{"formula": "SiCoGe", "sg": "Pnma", "xc": "r2SCAN-L", "density of states within about 0.4 eV of the Fermi level [states/eV per atom]": 0.595}
{"formula": "VMn2GaO6", "sg": "R3", "xc": "GGA-PBEsol", "formation energy [eV per atom]": -1.89}
{"formula": "CdPt5Pd2", "sg": "I4/mmm", "case": "applied [001]–[100] shear of +3.6%", "xc": "r2SCAN+D3(BJ)", "density of states within about 0.2 eV of the Fermi level [states/eV per atom]": 1.067, "shear stress [GPa]": 3.050}
{"formula": "BeCu2PbSe4", "sg": "Aem2", "xc": "mBEEF", "remark": "doubtful: it includes the strain energy of another functional's geometry", "energy relative to the I-42m order [meV/atom]": 9.224}
{"formula": "ZnTe", "sg": "P6_3mc", "xc": "AM05", "volume [Å³ per atom]": 28.2, "expt.": "ZnTe (F-43m): volume = 28.22 Å³/atom (diffraction)"}
{"formula": "GaSiGe2C3N", "sg": "Pm", "xc": "HSE06+BSE", "refractive index at 589 nm with excitons": 2.714}
{"formula": "ErHf2Ga4", "sg": "I4/mmm", "xc": "GGA-PBEsol", "volume [Å³ per atom]": 19.0}
{"formula": "Mo2CrPdN", "sg": "P4/mmm", "xc": "GGA-PBEsol", "density [g/cm³]": 9.619, "mean distance to the nearest neighbour [Å]": 2.134, "lattice constant a [Å]": 4.052, "lattice constant c [Å]": 3.831, "mean distance from the Pd site to its 12 nearest neighbours [Å]": 2.814}
{"formula": "Cu3VSe2Te2", "sg": "I-4m2", "xc": "MACE-MPA-0 (machine-learned potential)", "formation energy [eV per atom]": -0.37}
{"formula": "LiNbRuPb", "sg": "F-43m", "xc": "PBEsol+DMFT", "largest lasting moment of a d shell in the paramagnet [μB]": 0.046, "largest instantaneous moment of a d shell [μB]": 1.728}
{"formula": "MgMnTeO6", "sg": "P312", "case": "at 6 GPa", "xc": "DD-r2SCANH", "remark": "not the ground state", "theoretical band gap [eV]": 4.32}
{"formula": "Pt3Ga2", "sg": "P-3m1", "xc": "r²SCAN", "formation energy [eV per atom]": -0.48}
{"formula": "VZnGa", "sg": "P6_3/mmc", "case": "at 3 GPa", "xc": "GGA-PBEsol", "density of states within about 0.2 eV of the Fermi level [states/eV per atom]": 0.614, "spin polarisation near the Fermi level [%]": 43.41, "largest spin moment on one atom [μB]": 0.920, "magnetocrystalline anisotropy (positive for an easy axis) [meV/atom]": -0.067, "magnetocrystalline anisotropy per volume (positive for an easy axis) [MJ/m³]": -0.789, "orbital moment of the most magnetic element [μB]": -0.014}
{"formula": "zinc-blende MgSe", "sg": "F-43m", "case": "-3% biaxial strain parallel to (001)", "xc": "HSE06+BSE", "median energy of the optical transitions [eV]": 5.383}
{"formula": "ordered Cd0.25Zn0.75Pt", "sg": "I4/mmm", "xc": "SCAN", "density of states within about 0.2 eV of the Fermi level [states/eV per atom]": 0.218}
{"formula": "ordered Ba0.25Ca0.75O", "sg": "Cmmm", "case": "at 1.5 GPa", "xc": "PBEsol+D3", "theoretical band gap [eV]": 2.63}
{"formula": "CePt", "sg": "R-3m", "xc": "LDA", "remark": "doubtful: it includes the strain energy of another functional's geometry", "energy relative to the Cmcm structure [meV/atom]": 538.7}
{"formula": "Mn2Cu9Sb", "sg": "P4/mmm", "case": "at 3 GPa", "xc": "OFR2", "volume [Å³ per atom]": 12.5}
{"formula": "Ba2PbSe4", "sg": "I4/mmm", "xc": "GGA-PBEsol", "volume [Å³ per atom]": 33.0}
{"formula": "Ta2TiSiC4", "sg": "P3m1", "case": "+2% biaxial strain in the (10-10) plane", "xc": "GGA-PBEsol", "density of states within about 0.2 eV of the Fermi level [states/eV per atom]": 0.482, "energy relative to the unstrained cell [meV/atom]": 8.805, "mean in-plane stress, positive in tension [GPa]": 5.548}
{"formula": "ZnPbSeTe", "sg": "P3m1", "case": "on the lattice of ZnHgSeTe", "xc": "HSE", "theoretical band gap [eV]": 0.68}
{"formula": "ordered InP0.5As0.5", "sg": "P4/mmm", "xc": "r²SCAN", "density of states within about 0.2 eV of the Fermi level [states/eV per atom]": 0.520, "mean Fermi velocity [10⁵ m/s]": 6.377}
{"formula": "FeMn2TiO6", "sg": "R3", "xc": "GGA-PBEsol", "remark": "doubtful: differences from other cells or methods may come from unequal k-meshes, smearings or other settings", "elastic constant C44 [GPa]": 52.54}
{"formula": "La3Ag3Si2Ge", "sg": "P-62m", "xc": "GGA-PBEsol", "theoretical band gap [eV]": 0.00}
{"formula": "Ru3Co3Ni", "sg": "I4mm", "xc": "GGA-PBEsol", "volume [Å³ per atom]": 11.7}
{"formula": "Ti6In2C", "sg": "Fm-3m", "xc": "MACE-MPA-0 (machine-learned potential)", "lowest optical phonon at the zone centre (negative if imaginary) [cm⁻¹]": 84.93}
{"formula": "K2H2Te", "sg": "C2/c", "xc": "GGA-PBEsol", "volume [Å³ per atom]": 26.5}
{"formula": "Tl3AsO4", "sg": "P-43n", "xc": "r²SCAN", "volume [Å³ per atom]": 20.0}
{"formula": "La4BiSbSe2", "sg": "P2/m", "xc": "r²SCAN", "lowest optical phonon at the zone centre (negative if imaginary) [cm⁻¹]": 60.22}
{"formula": "KHCl2", "sg": "R-3m", "xc": "LDA", "volume [Å³ per atom]": 27.8}
{"formula": "Rb2Al2As2O", "sg": "C2/m", "xc": "LAK", "formation energy [eV per atom]": -1.29}
{"formula": "Zr2O", "sg": "P4_2/mnm", "xc": "PET-MAD-S 1.6 (machine-learned potential)", "volume [Å³ per atom]": 16.0}